Simulation summary

ordered LiSr0.5Ca0.5H3 (Fm-3m) | r2SCAN | density ρ 2.41 g/cc | energy above the convex hull of competing phases 22 meV per atom | cohesive energy per atom 2.68 eV per atom
BaPd (Pm-3m) | r2SCAN | magnetization M 0.00 μB/atom
AlI3TeTl2 (P-1), (0 1 0) slab | band alignment in G0W0 (on r²SCAN's bands) | G₀W₀ ionisation potential (IP) 6.14 eV | EA (G0W0, most stable surface) 3.13 eV
TlCu3O2 (R-3m) | HSE06 | calculated min. direct gap 1.50 eV
4H-SiC crystal grown in hydrogen (10^−1 bar, 1400 °C, anion share 0.5) with Al incorporated at 10^17 cm⁻³ and then heat-treated at 1200 °C | VASP (PBEsol) (remark: hydrogen from H2 or its compound with the anion, whichever gives it the lower chemical potential; an upper limit) | decimal logarithm of the compensation charge density in cm⁻³ 12
HfNTiZn (Cmcm) | r2SCAN | volume 13.7 Å^3/atom
NaO4TiY (Pnma) | r2SCAN | EST (electron) 1.02 eV | self-trapped electron level depth 2.28 eV | depth of the small electron polaron state localised on titanium 2.28 eV
Na16W5Mo3O32 (P-43m) | BEEF-vdW | density ρ 4.37 g/cc
L12 TiPt3 (Pm-3m) | r2SCAN | density ρ 17.44 g/cc | energy above the convex hull of competing phases -80 meV per atom | cohesive energy per atom 6.35 eV per atom | DOS(EF) 0.25 per eV per atom
atom of tin dislodged from its site in a GaAs lattice held at +1.4% strain | PBEsol with the dimer method | recombination barrier 0.512 eV
Ge: germanium with 1 B, 1 C and 1 H added, and 2 Ge removed, structure 6b3267 | Our DFT code (PBEsol) | ΔE vs. initial structure 0.01 eV
Ge-containing Si(001) at +1% strain in equilibrium with a reservoir of I at Δμ = −0.6 eV | r2SCAN | surface formation energy 0.934 J/m^2 | critical Δμ for surface clearing -1.14 eV | average surface stress σs -0.470 N/m | distance in chemical potential to a phase boundary 0.42 eV | energy change upon segregation ΔE_seg -0.0255 eV
PaSi (Cmcm) | r2SCAN | magnetization M 0.00 μB/atom
magnesium dichloride (R-3m) | HSE06+D3 | volume 21.5 Å^3/atom; vs measured: volume = 21.88 Å³/atom (diffraction)
GaN: the GaN(10−10) surface with 1 O and 3 H added, structure d10680 | r2SCAN | ΔE vs. initial structure -0.84 eV
LiORb (Cmce) | optB86b-vdW | enthalpy of formation -1.54 eV per atom
N2OTaY (Cc) | HSE06 | calculated VBM–CBM gap 3.26 eV; vs measured: N2OTaY (alloy, Pnma): band gap = 2.1 eV (diffuse reflectance)
As5Ti4 (P-3m1) | r2SCAN | magnetization M 0.00 μB/atom
ScMo3 (Pm-3n) | r2SCAN | volume 16.7 Å^3/atom
(dimethylamino)(methyl)silane at 300 °C | B3LYP-D3(BJ) | transition-state energy on oxide 0.19 eV | ΔE_rxn on oxide -0.70 eV
ScNbO4 (C2/m) | r2SCAN | average surface energy γ_avg of the Wulff particle 0.79 J/m^2 | area fraction of the dominant facet family in the Wulff shape 41 % | flatness of the crystal's equilibrium form 1.02 | elongation of the equilibrium crystal shape 1.25 | sphericity (Wulff construction) 0.83 | formation energy at a particle size of 5 nm -3.242 eV per atom
cubic BZO | PET-OMat, on slabs that it relaxed and DFT didn't | ⟨γ⟩_Wulff (MLIP-only slab relaxation) 1.06 J/m^2 | Wulff area fraction of the predominant crystal form, from slabs optimized solely with a machine-learned interatomic potential 43 % | equilibrium crystal shape (ECS) flatness with MLFF-only slab relaxation 1 | equilibrium morphology elongation from slabs optimized solely with a machine-learned force field 1 | equilibrium morphology sphericity from slabs optimized solely with a machine learning force field 0.96
PPd6Si2 (P-6) | BEEF-vdW | magnetization M 0.00 μB/atom
Ce2N2Te (P-3m1) | r²SCAN+rVV10 | magnetization M 0.00 μB/atom
F8PbTh (P-4) | HSE06 | calculated min. direct gap 5.03 eV
D022 HfAl3 (I4/mmm), (110) surface | PBE | workfunction 4.11 eV
Si(111) terminated with 2/3 I and 1/3 OH under +1% strain | PBEsol | E_graft -0.605 eV per site
Au2PdSm (Pmmn), (0 1 0) slab | learned potential, on a structure that it relaxed and DFT didn't | ΔE_ads of C* (MLFF energy, MLFF-optimised geometry) 4.12 eV | energy of adsorption of CH3 from a machine-learning force field (MLFF) at the MLFF-relaxed geometry 0.71 eV | adsorption energy difference E_ads(C) − E_ads(CH3) from MLIP relaxations 3.41 eV
distorted perovskite strontium hafnium sulfide | HSE06 | calculated min. direct gap 2.31 eV
LaMgPt (P-62m), (11-21) slab | r2SCAN | surface energy per unit area 0.97 J/m^2
rubidium hydroxide (Cmc2_1) | HSE06 | calculated min. direct gap 5.44 eV
Sn3Ti5 (P6_3/mcm), point defect He_i | r2SCAN | binding energy of a single interstitial He atom -1.84 eV | volume occupied by a single inserted He atom 7.7 Å^3 | change in total cell magnetisation on addition of one helium atom 3.15 μ_B